Benchmark for alpha-Na2S2 (P-62m)

Density
- calculated, r²SCAN+rVV10: 2.1 g/cm³
- calculated, r²SCAN: 2.05 g/cm³
- calculated, HSE: 2.02 g/cm³
- calculated, GGA-PBE: 1.999 g/cm³
- calculated, GGA-PBEsol: 2.085 g/cm³
- measured: 2.01 g/cm³ (α, Na2O2 type)

Lattice constant a
- calculated, GGA-PBEsol: 7.594 Å
- calculated, r²SCAN: 7.549 Å
- calculated, GGA-PBE: 7.671 Å
- measured: 7.629 Å (X-ray rotation and powder photographs)

Formation energy
- calculated, PET-OMat-S (machine-learned potential): -0.842 eV/atom
- calculated, PBE+D3(BJ): -0.965 eV/atom
- calculated, GGA-PBE: -0.844 eV/atom
- calculated, PET-MAD-S 1.6 (machine-learned potential): -1.033 eV/atom
- calculated, AM05: -0.863 eV/atom
- calculated, PET-OMAD-S (machine-learned potential): -0.84 eV/atom
- calculated, HSE: -0.924 eV/atom
- calculated, GGA-PBEsol: -0.843 eV/atom
- calculated, r²SCAN+rVV10: -1.02 eV/atom
- calculated, r²SCAN: -1.022 eV/atom
- calculated, LDA: -1.011 eV/atom
- calculated, MACE-MPA-0+D3(BJ) (machine-learned potential): -0.974 eV/atom
- calculated, WC: -0.935 eV/atom
- calculated, PET-OMAD-S+D3(BJ) (machine-learned potential): -0.967 eV/atom
- measured: -201.3 kJ/mol for NaS, or -1.043 eV/atom (formation enthalpy, 298 K)
- measured: -94.9 kcal/mol, or -1.03 eV/atom (formation enthalpy, 298 K)

Lattice constant c
- calculated, GGA-PBEsol: 5.268 Å
- calculated, r²SCAN: 5.352 Å
- calculated, GGA-PBE: 5.383 Å
- measured: 5.394 Å (X-ray rotation and powder photographs)